Benchmark for BaCeO3 (Pnma)

Thermal expansion at 300 K
- calculated, r2SCAN, quasi-harmonic to first order: 9.1 10⁻⁶/K
- calculated, r2SCAN: 9.5 10⁻⁶/K
- expt.: 11.2 10⁻⁶/K (298 to 1000 K)

Debye temperature
- calculated, r2SCAN: 367 K
- expt.: 365 K (polycrystal, calorimetric, adiabatic calorimetry)

Volume
- calculated, HSE06: 16.91 Å³/atom
- calculated, r2SCAN: 17.15 Å³/atom
- calculated, r2SCAN+U: 17.15 Å³/atom
- calculated, PET-OMat-S (machine-learned potential): 17.53 Å³/atom
- calculated, PBEsol: 16.74 Å³/atom
- calculated, PBE: 17.42 Å³/atom
- expt.: 17.11 Å³/atom (diffraction)

Band gap
- calculated, r2SCAN+D4: 2.46 eV
- calculated, PBEsol: 2.23 eV
- calculated, DD-r2SCANH with spin-orbit coupling: 4.42 eV
- calculated, HSE06: 4.13 eV
- calculated, TASK: 2.68 eV
- calculated, r2SCAN+U: 2.51 eV
- calculated, r2SCAN: 2.51 eV
- calculated, PBE: 2.20 eV
- expt.: 4.1 eV (optical absorption)
- expt.: 3.1 eV (optical gap, powder, onset of absorption edge, air-annealed, optical transmission)
- expt.: 3.2 eV (perovskite)